| formula | symmetry | system | functional | remark | result | lab value |
|---|---|---|---|---|---|---|
| Y$_{2}$In$_{2}$Sc$_{4}$AlGa$_{3}$N$_{12}$ | C2 | - | PBE | - | average distance from Al to its 6 nearest neighbors 2.148 Å; average distance from Ga to its 6 nearest neighbors 2.254 Å | - |
| Na3PS4 | I-43m | (001) surface, 10.4 Å film | PBE+D3(BJ) | - | valence band maximum below the vacuum level 5.76 eV | - |
| Zr$_{4}$AgCu | C2/m | - | PBEsol | - | length of lattice vector a 11.81 Å; b-axis lattice constant 3.216 Å; c-axis lattice parameter 6.461 Å; theoretical density 7.541 g/cc; average nearest-neighbor distance ⟨d$_{NN}$⟩ 2.876 Å; interaxial angle β in the conventional cell 105.8 ° | - |
| Cd$_{5}$SeTe$_{4}$ (010) | R3m | film thickness 6.8 Å | PBEsol | - | specific surface energy 0.30 J/m2 | - |
| MgScPtSi | P63mc | (10-10) surface, 3.7 Å film | PW91 | - | theoretical energy gap 0.00 eV | - |
| orthorhombic osmium diboride | Pmmn | - | r2SCAN | - | near-Fermi-level density of states (DOS, window half-width ≈ 0.2 eV) 0.187 states/eV per atom | - |
| NbWSe$_{4}$ | C2/m | two-dimensional crystal, 1-layer | r2SCAN+rVV10 | - | E$_{vac}$ − E$_{F}$ 5.52 eV | - |
| β-silicon nitride | - | - | GLLB-SC | - | theoretical min. direct gap 7.535 eV | Si3N4 (Fd-3m): band gap 5.05 eV |
| NaSnN | P63mc | (11-20) surface, 6.6 Å film | r2SCAN+D3(BJ) | doubtful: it includes the strain energy of another functional's geometry | specific surface energy 1.06 J/m2 | - |
| SrCuMnAs$_{2}$ | I$\bar{4}$m2 | - | SevenNet-l3i5 (machine-learned potential) | doubtful: it relaxed to a cell whose proportions differ from the given one's by over 8% | lowest optical phonon frequency at Γ (imaginary shown as negative) 68.13 cm-1 | - |
| RuIr (11$\bar{2}$0) | R$\bar{3}$m | film thickness 6.7 Å | PBEsol | - | E$_{vac}$ − E$_{F}$ 4.57 eV | - |
| α-GeSe | Pnma | sheet, 3 layers | PBE0@PBE | - | theoretical min. direct gap 2.026 eV | GeSe (Pnma): smallest direct gap 1.52 eV (nanostructure, 4 layers, diffuse reflectance) |
| Ge5SiAsP5 | - | S substituting for P (site 2 of 5) in a sheet, 20% S | PBE | - | theoretical width of the largest electronic gap close to E$_{F}$ 0.449 eV; theoretical HOMO-LUMO energy gap ΔE$_{HL}$ 0.000 eV | - |
| CrSiTe3 | - | sheet | rSCAN | - | net magnetic moment μ 0.60 μB per atom | - |
| β-germanium nitride (0001) | P6$_{3}$/m | film thickness 6.2 Å | PBEsol | - | electron affinity (EA) 5.04 eV | - |
| NbTaSi2 | Amm2 | (010) surface, 8.2 Å film | PET-MAD-S 1.6 (machine-learned potential) | - | specific surface energy 2.33 J/m2 | - |
| GeSi3O8 | Cmmm | neutral Si vacancy (site 1 of 2), 24-atom cell | rSCAN | - | total spin magnetic moment of the cell 3.968 μ_B; highest spin moment of any atom 0.477 μ_B | - |
| PbCdTeSO$_{6}$ | Pm | - | PBE | doubtful: it includes the strain energy of another functional's geometry | ΔH$_{mix}$ relative to PbCdS$_{2}$O$_{6}$ (Pm) and PbCdTe$_{2}$O$_{6}$ (Pm) 4.626 meV/atom | - |
| TaNb$_{2}$CN$_{2}$ | P$\bar{6}$m2 | neutral antisite niobium on the tantalum sublattice, biaxial ε$_{∥}$ = +1.5%, (0001) plane in the ordered lattice's basis, cell size 24 atoms, μ$_{i}$ at pure-element values | optB88-vdW | doubtful: it includes the strain energy of another functional's geometry | formation energy E$_{f}$ -0.01 eV | - |
| BaCoMnGe$_{2}$ | Fdd2 | - | SevenNet-0 (machine-learned potential) | without LO-TO splitting | highest optical phonon frequency at Γ 241 cm-1 | - |
| MnTe (manganese telluride) | P6$_{3}$/mmc | neutral tellurium vacancy defect, 32-site supercell | PBEsol | not the ground state | average outward breathing displacement of the defect's nearest neighbours 0.097 Å; displacement d$_{max}$ of the most displaced host atom 0.148 Å | - |
| rhombohedral bismuth selenide | - | two-dimensional crystal, 1-layer | rev-vdW-DF2 | - | conduction-band effective mass 0.11 m0 | - |
| zinc-blende GaN | F-43m | neutral N vacancy, 32-atom cell | LDA | - | average outward breathing displacement of the defect's nearest neighbours -0.060 Å; displacement d$_{max}$ of the most displaced host atom 0.060 Å | - |
| BiTaN2S | P-6m2 | neutral S vacancy (6-fold site), 30-atom cell, from the pure elements | PBEsol | - | formation energy E$_{f}$ 1.26 eV | - |